Simulation summary

Within LDA, Fe7PtNi6 [P4/mmm] is found to have a density of states within about 0.4 eV of the Fermi energy of 1.022 states/eV per atom, a spin polarization near EF of -9.56 % and a maximum local spin moment of 2.404 μ_B.

Within PBEsol, the (101) surface plane of tungsten digermanide [I4/mmm] (12.3 Å film) is found to have a surface energy γ of 1.70 J/m2.

Within r2SCAN, the (11-20) surface plane of cesium hexafluoroiodate(V) [R-3] (8.1 Å film) is found to have a computed electronic band gap of 4.66 eV.

A neutral La-on-Tl antisite defect (La_Tl) (site 1 of 2) in LaScTl2Se4 [P2/m] (32-atom cell, from the pure elements) was studied in r2SCAN+rVV10, where its ΔEf equals -1.26 eV.

A neutral F vacancy (next to 1 V) in Ge2VF8 [C2/m] (33-atom cell, from the pure elements) was studied in HSE06+D3(BJ) (remark: doubtful: it includes the strain energy of another functional's geometry), where its ΔEf equals 3.64 eV.

A neutral Cr-on-As antisite (next to 3 Cr and 6 Ti) in TiCrAs [P-62m] (27-atom cell, from the pure elements) was studied in r2SCAN, where its ΔEf equals 3.48 eV.

When undoped CuGeO3 (orthorhombic chain germanate, Pmma) is measured, the band gap is 3.5 eV (optical absorption). Ge-site Li (Li_Ge) in orthorhombic copper metagermanate (1 in 6) was studied in HISS (remark: not the ground state), where its computed largest energy gap near the Fermi level equals 2.327 eV, its computed HOMO-LUMO energy gap ΔEHL equals 1.228 eV, its total magnetic moment per cell equals 5 μ_B and its maximum local spin moment equals 0.838 μ_B.

Within r2SCAN+D3(BJ), ZrSeTe [P21/m] is found to have an enthalpy of formation of -1.31 eV atom⁻¹.

A sheet of AgSCO3F3 [R-3] (2 layers) was studied in r2SCAN+D3(BJ), where its hole effective mass mh* harmonically averaged over directions equals 1.735 m_e.

Within HSE06, Y6Rh2AlIn5Ge4 [Amm2] is found to have a density of states within about 0.4 eV of the Fermi energy of 0.260 states/eV per atom.

Within SevenNet-0 (machine-learned potential), the (001) surface plane of HfSnO4 [P2/c] (10.5 Å film) is found to have a surface energy γ of 1.33 J/m2.

The (100) surface plane of TaRh2Al [I4/mmm] (10.1 Å film) was studied in HSEsol, where its density of states within about 0.2 eV of the Fermi energy equals 0.422 states/eV per atom.

A neutral Ti vacancy defect (Vac_Ti) (site 4 of 5) in Ti12InSn3 [Pmmm] (32-atom cell) was studied in LDA, where its density of states within about 0.4 eV of the Fermi energy equals 1.509 states/eV per atom.

The neutral B interstitial (B_i) in Au2Ag3 [C2/m] (30-atom cell, Ag-rich) was studied in HSE06 (remark: doubtful: it includes the strain energy of another functional's geometry), where its ΔEf equals 2.26 eV.

Within r2SCAN, the (11-20) surface plane of InSnBi [P3m1] (5.1 Å film) is found to have a surface energy γ of 0.24 J/m2.

Within r2SCAN, the (111) surface plane of CmPd3 [Pm-3m] (4.7 Å film) (remark: not the ground state; doubtful: it includes the strain energy of another functional's geometry) is found to have a surface energy γ of 1.32 J/m2.

Within PET-OMAD-S (machine-learned potential), Ge-site As (As_Ge) in Hf2Ti2GeSi7 [C2] (1 in 4) is found to have an energy of substitution of -0.37 eV.

Within OFR2, Ca6CuPtAu [P312] is found to have a computed electronic band gap of 0.00 eV.

The (0001) surface plane of TaZn3 [P63/mmc] (6.7 Å film) was studied in HSE06, where its computed electronic band gap equals 0.00 eV.

Within WC, a neutral Mn vacancy defect (Vac_Mn) in Mg3MnO4 [Cmmm] (32-atom cell, from the pure elements) (remark: doubtful: it includes the strain energy of another functional's geometry) is found to have a ΔEf of 0.94 eV.

Au substituting for Ag (site 2 of 2) in MgAg6Bi [P-6m2] (1 in 18) was studied in PBEsol, where its density of states within about 0.4 eV of the Fermi energy equals 0.328 states/eV per atom.

Within r2SCAN, IrAsTe [P213] is found to have a median of the energy distribution of optical transitions of 3.736 eV.

AlTaS4 [P2/m] was studied in r2SCAN+D3(BJ), where its computed electronic band gap equals 0.15 eV.

The (100) surface of Ta7Nb [I4/mmm] (4.6 Å film) was studied in r2SCAN, where its average nearest-neighbour interatomic distance equals 2.698 Å, its distance between the top and bottom atomic planes of the slab equals 2.276 Å and its shortest interatomic distance equals 2.683 Å.